Calculated properties

Compound & Symmetry & Case & lab value & Functional & Remark & Result \\
\hline
Co₄NbTa₃Ge₄ & #215 & - & - & MACE-MPA-0+D3(BJ) (machine-learned potential) & without LO-TO splitting & highest-frequency Γ mode without LO–TO splitting 258 1/cm \\
In₂CaO₄ & #63 & - & In2CaO4 (Pnma): band gap = 3.2 eV (powder, approximate, RuO2-loaded photocatalyst) & HSE06 hybrid DFT & - & calculated minimum direct band gap 3.324 eV \\
Y₂LaCs₃S₆ & #8 & using the Cs₃LaSc₂S₆ cell parameters & - & HSE06 hybrid DFT & - & calculated minimum direct band gap 3.512 eV \\
SnTi₃ & #221 & - & - & vdW-DF3-opt1 & doubtful & ⟨v_F⟩ 1.914 10⁵ m/s \\
chalcopyrite MgSiAs₂ & - & biaxially strained by -1% in the (110) plane & - & PET-OMat-S+D3(BJ) (machine-learned potential) & - & mean atomic volume 23.0 A^3/atom \\
KCsH₂I₄ & #97 & 2 GPa & - & r2SCAN meta-GGA & - & calculated minimum direct band gap 4.196 eV \\
Al₃Rh₂Mn & #123 & biaxially strained by -0.75% in the (001) plane & - & r2SCAN meta-GGA & - & lowest zone-centre optic mode frequency (negative when imaginary) 119.6 1/cm \\
ZrNbCN & #160 & - & - & r2SCAN meta-GGA & - & lowest zone-centre optic mode frequency (negative when imaginary) 149.1 1/cm \\
PtIrLa & #74 & using the LaIrNi cell parameters & - & BLYP & - & calculated energy band gap 0.00 eV \\
Fe₃Ge & #221 & - & ordered moment = 2.2 μB (for Fe, by magnetisation measurements) & WC & - & electronic DOS in a window of about ±0.2 eV centered on the Fermi energy 0.805 states/eV per atom; ⟨v_F⟩ 2.422 10⁵ m/s; spin polarisation near the Fermi level -51.50 %; maximum site-projected spin moment 2.213 μB \\
GaSrBS₄ & #125 & - & - & GGA-PBEsol & - & Hill-averaged shear modulus G_H 21.62 GPa; VRH Young's modulus 55.21 GPa; elastic stiffness c11 62.84 GPa; elastic stiffness c12 25.72 GPa; elastic stiffness c13 19.55 GPa \\
AgYPd2 & P4/mmm & - & - & PET-OMat-S (machine-learned potential) & - & elastic stiffness c44 40.18 GPa; Voigt-Reuss-Hill Poisson ratio ν_VRH 0.354 \\
In2Al5As4P3 & R3m & - & - & GGA-PBEsol & - & lowest zone-centre optic mode frequency (negative when imaginary) 32.94 1/cm \\
β-As₂Te₃ & #166 & ε_[0001] = -1.5%, uniaxial & - & DFT-LDA & - & energy relative to the unstrained structure 0.733 meV per atom; σ_uniaxial (tensile > 0) -0.584 GPa \\
WKCsO₂F₄ & #8 & - & - & r2SCAN+D3(BJ)-ATM & - & ε_∞ (isotropic average) 2.486; n_∞ (orientational average) 1.577 \\
BaSrHfS4 & P21/m & - & - & MACE-MPA-0 (machine-learned potential) & - & heat of formation -1.86 eV per atom \\
LiMgTeI & R3m & - & - & GGA-PBEsol & - & Hill-averaged shear modulus G_H 7.69 GPa; VRH Young's modulus 20.82 GPa; elastic stiffness c11 39.66 GPa; elastic stiffness c12 20.56 GPa; elastic stiffness c13 15.34 GPa \\
GaOsMoLi & #216 & - & - & GGA-PBEsol & - & Voigt-Reuss-Hill Poisson ratio ν_VRH 0.317; polycrystalline longitudinal sound velocity 5.361 km s⁻¹; isotropic aggregate V_S 2.774 km s⁻¹; Debye temperature Θ_D from the average sound velocity 387.8 K \\
beta-MoO₃ & #14 & - & MoO3 (Pnma): formation enthalpy = -753.6 kJ/mol & HSE06 hybrid DFT & - & heat of formation -1.87 eV per atom \\
Sn₃CuAu₄ & #25 & - & - & optPBE-vdW & - & heat of formation -0.06 eV per atom \\
Ag₃Fe₃O₄ & #166 & - & - & r2SCAN meta-GGA & not the ground state & lowest zone-centre optic mode frequency (negative when imaginary) 30.76 1/cm \\
RhAgZnH₆ & #216 & - & - & GGA-PBEsol & - & heat of formation 0.07 eV per atom \\
Cd2ZnTe3 & P3m1 & - & - & Stillinger-Weber (force field) & - & mean atomic volume 31.9 A^3/atom \\
CaSrSb₄ & #2 & biaxially strained by -1% in the (001) plane & - & GGA-PBEsol & without LO-TO splitting & highest-frequency Γ mode without LO–TO splitting 181 1/cm \\